DFT results

SrTiF6 in Fm-3m; DFT-PBEsol; Poisson's ratio (Hill average): 0.338
hexagonal delafossite YCuO2, (10-10) biaxial strain, ε = -1.6%; PBE0; theoretical band gap: 4.6 eV [experimental value: unstrained YCuO2 (phase not stated): optical gap = 3.5 eV]
MgBeZn4Te6 in No. 156; PET-OMat-S (machine-learned potential); shear modulus (Hill average): 19.63 GPa; Young's modulus (Hill average): 51.04 GPa; elastic constant C11: 72.15 GPa; elastic constant C12: 29.58 GPa; elastic constant C13: 24.19 GPa; elastic constant C33: 82.76 GPa
RbPtO6Cl in No. 149; DFT (r2SCAN); lowest optical phonon at the zone centre (negative if imaginary): 66.91 cm⁻¹; mean electronic relative permittivity: 4.239; long-wavelength refractive index (mean over directions): 2.059; birefringence (extraordinary less ordinary index): -0.671
chalcopyrite copper gallium telluride, ε_[110] = +1.5%, uniaxial; MACE-MPA-0+D3(BJ) (machine-learned potential); lowest optical phonon at the zone centre (negative if imaginary): 57.11 cm⁻¹
Ca2CoPtN2 in No. 47; DFT (r2SCAN); volume: 16 Å³ per atom
Hf4AsN2S in P-6m2; DFT-PBEsol; bulk modulus: 197 GPa
Sn6SiC in No. 156; r2SCAN+rVV10; density of states within about 0.2 eV of the Fermi level: 0.249 states/eV per atom
LiBeP in No. 166; GW (G0W0 from PBEsol); theoretical smallest direct gap: 3.135 eV
Cs2KZrOH5 in No. 107; RS-DDH; theoretical band gap: 4.5 eV
ordered InBr2.5Cl0.5 in No. 1; DFT (LDA) (remark: doubtful: it includes the strain energy of another functional's geometry); energy of mixing from InCl3 and InBr3 in the C2/m structure: 1.068 meV/atom
magnesium germanium nitride (MgGeN2) in No. 160; DFT (r2SCAN); mean electron mass: 0.16 electron masses
ordered Mg0.5Cd0.5Se in No. 31; SCAN+rVV10; volume: 25 Å³ per atom
Al3P2Sb in P3m1, -1.6% uniaxial strain along [11-20]; DFT-PBEsol (remark: without LO-TO splitting); top optical phonon: 427 cm⁻¹
CuAlF4 in No. 82; hybrid DFT (HSE06) (remark: doubtful: it relaxed to a cell whose proportions differ from the given one's by over 8%); theoretical band gap: 3.2 eV
Mg3BAsO3 in No. 194; SOGGA; theoretical band gap: 0.7 eV
Cs2Ni4Se3S in Amm2; PBEsol+DMFT; largest lasting moment of a d shell in the paramagnet: 0.275 μB; largest instantaneous moment of a d shell: 1.058 μB; mass enhancement of the quasiparticles: 1.703
NbW3TiC5 in P3m1; DFT (r2SCAN); density of states within about 0.2 eV of the Fermi level: 0.426 states/eV per atom; spin polarisation near the Fermi level: 15.96 %; largest spin moment on one atom: 0.101 μB
CdZn3S4 in R3m; r2SCAN+D3(BJ)-ATM; theoretical band gap: 2.1 eV [experimental value: Cd0.25Zn0.75S (alloy, P63mc): band gap = 3.2 eV (film, optical absorption)]
Ag3Y6Al2In in No. 71; HSE12s; theoretical band gap: 0.0 eV
ordered Cs0.5Rb0.5VN2 in No. 216, ε_[110] = +1%, uniaxial; DD-RSH-CAM; theoretical band gap: 1.4 eV
BaSiF6 in Fm-3m; DFT (LDA); volume: 19 Å³ per atom [experimental value: BaSiF6 (R-3m): volume = 13.08 Å³/atom (diffraction)]
FeCo2GaC in No. 123; MACE-MPA-0 (machine-learned potential); highest zone-centre vibration of the computed cell: 602.8 cm⁻¹
1T-titanium diselenide in No. 164, ε_[1-100] = +2.4%, uniaxial; HSE06+D3(BJ); theoretical band gap: 0.0 eV [experimental value: unstrained TiSe2 (1T, normal (undistorted) phase, P-3m1): band gap = 0.08 eV (single crystal, ARPES)]